Computed values

* Ta6C5 in No. 12, ε_biax = +2% in the (001) plane: r²SCAN lowest optical phonon frequency at Γ (imaginary shown as negative) 104.3 cm⁻¹
* PtSeSO8 in No. 8: HSE06+D3 mass per unit volume 4.608 g/cm³, ⟨dNN⟩ 1.595 angstrom, lattice parameter a 9.601 angstrom, b lattice parameter 7.163 angstrom, lattice parameter c 4.627 angstrom, ∠(a, c) of the conventional cell 100.5 deg
* W2Ag2CuAl3 in No. 99: GGA-PBEsol lowest optical phonon frequency at Γ (imaginary shown as negative) 87.14 cm⁻¹, e-ph resistivity at 300 K (I ∥ ab) 45.46 μΩ·cm, c-axis electron-phonon resistivity at 300 K 54.90 μΩ·cm, dimensionless electron–phonon coupling λel-ph 0.323, 300 K electron mean free path 4.983 nm
* TaVAu6 in No. 65: r²SCAN average volume per atom 17.1 Å³ per atom
* BaCa3Zn4Ge4 in C2/m: PET-OMat-S (machine-learned potential) arithmetic mean of the Voigt and Reuss shear moduli 28.10 GPa, E_Hill 68.88 GPa, highest Γ-point phonon frequency of the simulation cell 221.7 cm⁻¹, enthalpy of mixing ΔH_mix from the P63/mmc end members BaZnGe and CaZnGe 16.39 meV atom⁻¹, Voigt-Reuss-Hill Poisson ratio ν_VRH 0.226, polycrystalline longitudinal elastic wave velocity vl 4.100 km/s
* AlLaPtAu in No. 160: PET-MAD-S 1.6 (machine-learned potential) lowest optical phonon frequency at Γ (imaginary shown as negative) 91.31 cm⁻¹
* Mn2Co4In3Ga3 in I4/mmm: GGA-PBEsol formation energy per atom 0.01 eV per atom
* LiCdSb in No. 186: r²SCAN mass per unit volume 5.435 g/cm³, ⟨dNN⟩ 2.877 angstrom, lattice parameter a 4.682 angstrom, lattice parameter c 7.760 angstrom, average of the 7 shortest interatomic distances from the Cd site 3.061 angstrom
* Ti3VCN3 in No. 160: GGA-PBEsol lowest optical phonon frequency at Γ (imaginary shown as negative) 163.0 cm⁻¹, e-ph resistivity at 300 K (I ∥ ab) 39.02 μΩ·cm, c-axis electron-phonon resistivity at 300 K 51.87 μΩ·cm, dimensionless electron–phonon coupling λel-ph 0.957, 300 K electron mean free path 2.835 nm
* Sn2Pb9Si in P3m1: PET-MAD-S 1.6 (machine-learned potential) (remark: without LO-TO splitting) ω_max(Γ) 274 cm⁻¹
* Ni2CuAl in No. 123: SevenNet-l3i5 (machine-learned potential) arithmetic mean of the Voigt and Reuss shear moduli 56.84 GPa, E_Hill 154.0 GPa, C11 242.5 GPa, C12 138.7 GPa, C13 161.3 GPa, C33 188.9 GPa
* B2PBi in R3m: r²SCAN arithmetic mean of the Voigt and Reuss shear moduli 92.44 GPa, E_Hill 217.7 GPa, C11 239.8 GPa, C12 50.61 GPa, C13 38.13 GPa, C33 280.5 GPa
* Sn3S4Te2 in No. 156: r2SCAN+rVV10 lowest optical phonon frequency at Γ (imaginary shown as negative) 16.74 cm⁻¹
* Y4NS3 in No. 139: HSE12s calculated energy band gap 0.00 eV
* AgAu2TeSe3I in No. 8: r²SCAN formation energy per atom -0.05 eV per atom
* tungsten disulfide in No. 166: LDA (VWN) DOS near EF (about ±0.2 eV) 0.377 states/eV per atom, average vF 4.486 10⁵ m/s
* Fe2Pd4CuPt in Cmmm, at 12 GPa: v2-sregTM DOS near EF (about ±0.2 eV) 0.586 states/eV per atom, degree of spin polarisation around EF -38.22 %, maximum spin magnetic moment on a single atom 3.224 Bohr magnetons
* InSbO3 in No. 160: WC average volume per atom 15.8 Å³ per atom
* K2TeSOF4 in No. 8: GGA-PBEsol θD from elastic constants 183.9 K
* Ba4Te3Se in No. 221: rMS-RPBEl average volume per atom 43.5 Å³ per atom
* Pt5Au in No. 123: HSE (remark: without LO-TO splitting) ω_max(Γ) 194 cm⁻¹
* MgY2Ir2 in Immm, at 1.5 GPa: r²SCAN (remark: without LO-TO splitting) ω_max(Γ) 331 cm⁻¹
* CuC2N2S2 in No. 2: rVV10 mass per unit volume 2.477 g/cm³, ⟨dNN⟩ 1.412 angstrom, lattice parameter a 3.905 angstrom, b lattice parameter 5.559 angstrom, lattice parameter c 5.974 angstrom, average of the 2 shortest interatomic distances from the Cu site 1.887 angstrom; vs measured: density = 2.356 g/cm³, a = 3.916, b = 5.656, c = 6.068 Å (triclinic chain structure, 295 K, synchrotron powder XRD, on the paper's own axes)
* Hf2ZrS3Se3 in No. 156, 2 GPa: MACE-MPA-0+D3(BJ) (machine-learned potential) lowest optical phonon frequency at Γ (imaginary shown as negative) 20.77 cm⁻¹
* Y3ScO in No. 221: r²SCAN average volume per atom 23.2 Å³ per atom
* Ti6Si2C in No. 189: GGA-PBEsol DOS near EF (about ±0.2 eV) 0.388 states/eV per atom, arithmetic mean of the Voigt and Reuss shear moduli 118.5 GPa, E_Hill 289.0 GPa, C11 329.4 GPa, C12 90.00 GPa, C13 104.3 GPa
* CuGaSe2 in P42/m: r²SCAN average volume per atom 27.5 Å³ per atom; vs measured: CuGaSe2 (I-42d): volume = 21.76 Å³/atom (293 K, diffraction)
* ZrAu in No. 63: GGA-PBEsol DOS near EF (about ±0.2 eV) 1.072 states/eV per atom, average vF 2.497 10⁵ m/s, orientationally averaged unscreened plasma frequency 3.521 eV, ρ0λ averaged over transport directions 12.34 10⁻¹⁶ Ω m²
* InPb in No. 70: GGA-PBEsol mass per unit volume 9.541 g/cm³, ⟨dNN⟩ 3.385 angstrom, mean nearest-neighbour (NN) distance of lead for a coordination number of 12 3.411 angstrom
* BeCdSSe in No. 156: r²SCAN harmonic mean of the directional hole effective masses 0.442 m_e
* PtPdAgGa in No. 99, in the PtPdAgAl lattice: M06-SX DOS near EF (about ±0.2 eV) 0.186 states/eV per atom, average vF 13.18 10⁵ m/s
* Ag6AsPS8 in Pm, -1.6% uniaxial strain along [100]: HSE longest S bond length in the first coordination shell 2.594 angstrom, mean ε_trans 0.526 %